## TlScCa [No. 194]
DFT (r2SCAN) results
volume: 26.4 Å³ per atom

## BiGd$_{3}$O$_{3}$ [No. 12]
DFT (r2SCAN) results
volume: 19.6 Å³ per atom

## ZnAg$_{2}$Rb$_{2}$ [No. 166]
DFT (r2SCAN) results
volume: 40.6 Å³ per atom

## WTi$_{4}$C$_{5}$ [No. 87]
DFT (r2SCAN) results
volume: 10.1 Å³ per atom

## Sn2Te3 [R-3m]
optB86b-vdW results
volume: 31.5 Å³ per atom

## Cu$_{4}$LaCa [No. 44]
DFT (r2SCAN) results
volume: 19.1 Å³ per atom

## arsenopyrite-type rhodium diphosphide
hybrid DFT (HSE06) results
volume: 14.8 Å³ per atom

## SrAg [Cmcm]
revTPSS results
volume: 31.0 Å³ per atom
experimental value: SrAg (Pnma): volume 31.59 Å³/atom (diffraction)

## BZT (barium zinc tantalate)
DFT (r2SCAN) results
volume: 13.7 Å³ per atom

## Ga$_{3}$CuHf$_{2}$ [No. 8]
vdW-DF-cx results
volume: 16.2 Å³ per atom

## Co$_{3}$Fe$_{2}$Mn [No. 164]
DFT (r2SCAN) results
volume: 11.5 Å³ per atom

## MoYN$_{3}$ [No. 33]
DFT (r2SCAN) results
volume: 12.2 Å³ per atom

## magnesium orthogermanate [No. 74]
DFT (r2SCAN) results
volume: 10.2 Å³ per atom
experimental value: Mg2GeO4 (Fd-3m): volume 10.01 Å³/atom (diffraction)

## barium aluminosilicate [No. 147]
DFT (r2SCAN) results
volume: 14.6 Å³ per atom
experimental value: BaAl2Si2O8 (P21/c): volume 14.31 Å³/atom (diffraction)

## Sc$_{4}$Sb$_{3}$Te [No. 194]
r2SCAN+rVV10 results
volume: 25.2 Å³ per atom

## WTa$_{2}$ [No. 139]
r2SCAN+rVV10 results
volume: 17.1 Å³ per atom

## Ag$_{3}$SbSe$_{4}$ [No. 121]
r2SCAN+rVV10 results
volume: 27.1 Å³ per atom

## Cu3Ga [P63/mmc]
revTPSS results
volume: 11.9 Å³ per atom

## Be$_{2}$ZnS$_{3}$ [No. 43]
r2SCAN+rVV10 results
volume: 15.9 Å³ per atom

## Sb$_{4}$Te$_{3}$ [No. 166]
rev-vdW-DF2 results
volume: 32.3 Å³ per atom

## VSr$_{2}$O$_{4}$ [No. 227]
hybrid DFT (HSE06) results
volume: 15.1 Å³ per atom
experimental value: VSr2O4 (I4/mmm): volume 13.22 Å³/atom (diffraction)

## Ga$_{3}$Sc$_{2}$ [No. 43]
DFT (r2SCAN) results
volume: 18.3 Å³ per atom

## Ti4TaN4 [I4/m]
DFT (r2SCAN) results
volume: 10.6 Å³ per atom

## monoclinic zinc diarsenide
DFT (r2SCAN) results
volume: 23.3 Å³ per atom
experimental value: volume 23.29 Å³/atom (diffraction)

## Pt$_{5}$Pd$_{2}$Fe [No. 139]
DFT (r2SCAN) results
volume: 14.9 Å³ per atom

## Ta$_{4}$N$_{5}$ [No. 87]
DFT (LDA) results
volume: 10.8 Å³ per atom

## CdMgGe$_{2}$As$_{4}$ [No. 82]
DFT (r2SCAN) results
volume: 24.9 Å³ per atom

## Ni$_{6}$Sc$_{2}$C [No. 123]
DFT (r2SCAN) results
volume: 11.8 Å³ per atom

## Al$_{6}$Cd$_{4}$O$_{13}$ [No. 217]
r2SCAN+rVV10 results
volume: 14.0 Å³ per atom

## BiHoO$_{3}$ [No. 161]
DFT (r2SCAN) results
volume: 15.7 Å³ per atom

## W$_{5}$Ta [No. 65]
DFT (r2SCAN) results
volume: 16.2 Å³ per atom

## Ga$_{3}$PtLa [No. 107]
DFT (r2SCAN) results
volume: 20.1 Å³ per atom